Calculated properties

compound, space group, system, theory, remark, result, measured
rhombohedral Ca3Lu4O9, "R3, rhombohedral", -, PBE0, -, calculated largest energy gap near the Fermi level 6.088 eV; calculated energy gap between occupied and unoccupied states 6.088 eV, -
monoclinic Sc2PdZn6, "C2/m, monoclinic", "(100) slab, 9.0 Å slab", DFT (PBEsol), -, density of states within about 0.2 eV of the Fermi energy 0.615 states/eV per atom, -
tetragonal Ni3Sb, "I4/mmm, tetragonal", "(100) slab, 5.5 Å slab", DFT (PBEsol), -, density of states within about 0.2 eV of the Fermi energy 1.358 states/eV per atom, -
6H-BaRuO3, "P63/mmc, hexagonal", "Sr-for-Ba substitution (site 1 of 2), 1 out of 6", r2SCAN meta-GGA, -, unit-cell edge length a 5.698 angstrom; c lattice constant 13.94 angstrom; average of the 12 shortest interatomic distances from the doping site 2.831 angstrom; relative variation of the volume per atom -1.053 %, -
CsMo3Te3, -, "(10-10) slab, approx. thickness 9 Å, Na instead of the outermost Cs", r2SCAN meta-GGA, doubtful, work function φ 3.9 eV, -
rhombohedral LaNiCuGa, "R3m, rhombohedral", "Pt-for-Ni substitution, 1 out of 8", PET-OMat-S (machine-learned potential), -, substitution energy E_sub -1.0 eV, -
Hf4S4TeSe3, -, sheet, rev-vdW-DF2, -, EA 5.1 eV, -
rhombohedral Ga5Al2P7, "R3m, rhombohedral", "neutral missing P atom (site 3 of 7), calculated in a cell of 42 atoms", r2SCAN+D3(BJ)-ATM, doubtful, net magnetic moment of the simulation cell (spin only) 1 Bohr magnetons; largest single-site spin moment (m_max) 0.107 Bohr magnetons, -
SrAuP, P213, "(110) surface, 9.3 Å film", r2SCAN meta-GGA, -, E_surf 0.6 J m⁻², -
tetragonal LaRhPF, "P4/nmm, tetragonal", "neutral antisite La on the Rh sublattice, calculated in a cell of 32 atoms", r2SCAN meta-GGA, -, density of states within about 0.4 eV of the Fermi energy 0.432 states/eV per atom, -
Co2B, I4/mcm, -, DFT (PBEsol), -, density of states within about 0.2 eV of the Fermi energy 1.049 states/eV per atom; spin polarisation in the vicinity of the Fermi level -49.29 %; largest single-site spin moment (m_max) 0.961 Bohr magnetons, "ordered moment = 0.764 μB (for Co, saturation magnetization)"
tetragonal MgVO2, "I41/amd, tetragonal", "Ti-for-vanadium substitution, 1 out of 8", HSE06 hybrid DFT, -, calculated largest energy gap near the Fermi level 2.312 eV; calculated energy gap between occupied and unoccupied states 2.312 eV; net magnetic moment of the simulation cell (spin only) 1 Bohr magnetons; largest single-site spin moment (m_max) 2.364 Bohr magnetons, -
hexagonal MgB2, -, "Ga-for-B substitution, 1 out of 48", DFT-LDA, doubtful: it includes the strain energy of another functional's geometry, substitution energy E_sub 1.9 eV, -
monoclinic Fe5Pt5Pd2, "C2/m, monoclinic", -, SevenNet-0 (machine-learned potential), without LO-TO splitting, highest-frequency Γ mode without LO–TO splitting 216 cm⁻¹, -
tetragonal Fe4Pt3Ni, "P4/mmm, tetragonal", -, HSE06 hybrid DFT, -, calculated band-gap energy 0.0 eV, -
orthorhombic GaAl2PAs2, "Immm, orthorhombic", "(001) slab, 22.7 Å slab", v2-sregTM, -, density of states within about 0.2 eV of the Fermi energy 0.362 states/eV per atom, -
cubic ZnO2, -, "(001) slab, 9.8 Å slab", WC, -, E_surf 0.9 J m⁻², -
TiTaNiAu, P4mm, "(110) surface, 6.7 Å film", HSE06 hybrid DFT, -, work function φ 4.5 eV, -
Ba2MgAu, R3m, "(11-20) surface, 9.5 Å film", HSE06 hybrid DFT, doubtful: it includes the strain energy of another functional's geometry, E_surf 0.4 J m⁻², -
CrRu2, Pnma, "(010) surface, 4.0 Å film", DFT (PBEsol), -, E_surf 2.9 J m⁻², -
tetragonal ordered Mg0.125Cd0.125Zn0.75S, "P-42m, tetragonal", "neutral missing S atom (next to 1 Cd and 3 Zn), calculated in a cell of 32 atoms", GW (G0W0 from r2SCAN), -, calculated largest energy gap near the Fermi level 2.639 eV; calculated energy gap between occupied and unoccupied states 2.639 eV, -
rhombohedral PdNiCu2, "R-3m, rhombohedral", "(10-10) slab, 6.7 Å slab", DFT (PBEsol), -, work function φ 4.9 eV, -
hexagonal Ti3Al, "P63/mmc, hexagonal", "Mo-for-Ti substitution, 1 out of 18", HSE06 hybrid DFT, doubtful: it includes the strain energy of another functional's geometry, substitution energy E_sub 0.1 eV, -
trigonal Zr2SnS6, "P-3m1, trigonal", "Se-for-S substitution (site 3 of 3), 1 out of 24", HSE06+D3, -, unit-cell edge length a 3.661 angstrom; c lattice constant 18.14 angstrom; average of the 3 shortest interatomic distances from the doping site 2.680 angstrom; relative variation of the volume per atom 0.543 %, -
triclinic Sr3PdGa3, "P-1, triclinic", "neutral missing Ga atom (next to 1 Ga and 1 Pd), 28-atom supercell, elemental reference states", HSE06 hybrid DFT, doubtful: it includes the strain energy of another functional's geometry, formation energy E_f 1.0 eV, -
monoclinic HfZrFe2Cu, "Cc, monoclinic", -, DFT-LDA, -, density of states within about 0.4 eV of the Fermi energy 1.095 states/eV per atom, -
CoCu3Al6, P3m1, "(11-20) surface, 4.1 Å film", HSE06 hybrid DFT, -, calculated band-gap energy 0.0 eV, -
tetragonal Co2PtNi2Al5, "P4/mmm, tetragonal", "(110) slab, 8.0 Å slab", HSE06 hybrid DFT, -, calculated band-gap energy 0.0 eV, -
Sr4Zn2AlSi5, P-6m2, -, r2SCAN meta-GGA, -, density of states within about 0.4 eV of the Fermi energy 0.355 states/eV per atom, -
monoclinic Ti2V3Si4, "P21/c, monoclinic", "(010) slab, 6.4 Å slab", HSE06 hybrid DFT, -, density of states within about 0.2 eV of the Fermi energy 0.511 states/eV per atom, -
Sc6Se5S, C2/m, "(010) surface, 5.7 Å film", SevenNet-l3i5 (machine-learned potential), -, E_surf 0.6 J m⁻², -
zinc blende BeSe, "F-43m, cubic", -, GW (G0W0 from r2SCAN), -, calculated largest energy gap near the Fermi level 3.816 eV; calculated energy gap between occupied and unoccupied states 3.816 eV, band gap = 4.0 eV